First-principles data

PBEsol run on ferroelectric NbLiO₃ (R3c) finished: density = 4.666 g/cm³, mean distance to the nearest neighbour = 1.917 Å, lattice constant a = 5.134 Å, lattice constant c = 13.83 Å, shortest distance from Nb to another atom = 1.884 Å; vs observed: density 4.648 g/cm³ (single crystal, 298 K, congruent composition, Li/Nb = 0.940), a = 5.152, c = 13.834 Å (powder XRD)
PBEsol run on TiCs₂Cl₃Br₃ (R3m), at a pressure of 4.5 GPa finished: lattice constant a = 6.918 Å, lattice constant c = 16.85 Å, density = 4.706 g/cm³, mean distance to the nearest neighbour = 2.619 Å, shortest distance from Br to its first shell of neighbours = 2.482 Å, longest distance from Br to its first shell of neighbours = 2.482 Å
PBEsol run on Ni₃Co₃Fe₂ (P4mm), uniaxial strain ε = -0.5% along [001] finished: volume = 10.6 Å³/atom
PBEsol run on Al₂RhLi (Fm-3m) finished: lattice constant a = 5.983 Å, density = 5.081 g/cm³, mean distance to the nearest neighbour = 2.591 Å, shortest distance from Rh to its first shell of neighbours = 2.591 Å, longest distance from Rh to its first shell of neighbours = 2.591 Å; vs observed: a = 5.977 Å (diffraction)
WC run on ZnSiO₃ (R32), biaxially strained by +2% in the (0001) plane finished: calculated smallest direct gap = 3.405 eV
r2SCAN run on RuBiO₃ (R3c), uniaxial strain ε = +2.4% along [0001] finished: lattice constant a = 5.719 Å, lattice constant c = 13.04 Å, density = 9.663 g/cm³, mean distance to the nearest neighbour = 2.118 Å, shortest distance from O to its first shell of neighbours = 2.055 Å, longest distance from O to its first shell of neighbours = 2.066 Å
rev-vdW-DF2 run on SnMnCl₆ (R3), biaxially strained by +3% in the (0001) plane (remark: doubtful) finished: hole mass (harmonic mean over directions) = 5.138 m_e
rev-vdW-DF2 run on CdHgSe₂ (P3m1), at a pressure of 2 GPa (remark: without LO-TO splitting) finished: top optical phonon = 186 cm-1
PBEsol run on AlGaN₂ (P3m1), -2.25% strain along the [11-20] axis, no transverse cell relaxation finished: calculated band gap = 3.01 eV
PBEsol run on 3C-SiC (F-43m) finished: bulk modulus = 221 GPa; vs observed: bulk modulus 225 GPa (cubic)
LDA (VWN) run on Ga₂SeS (P-3m1) finished: calculated band gap = 0.97 eV
LDA run on GaInN₂ (P3m1) finished: energy of formation = -0.43 eV/atom
PBEsol run on Sn₂MgSr₂O₇ (P-42₁m) finished: mean electron mass = 0.38 m_e
PBEsol run on NiSb (P6₃/mmc), starting from the wurtzite structure finished: calculated band gap = 0.00 eV
r2SCAN run on BaSrRu2O6 (Pmma), Pmma order with 33% unlike pairs finished: calculated band gap = 0.00 eV
LDA run on SnSSe, nanosheet finished: electron affinity = 5.31 eV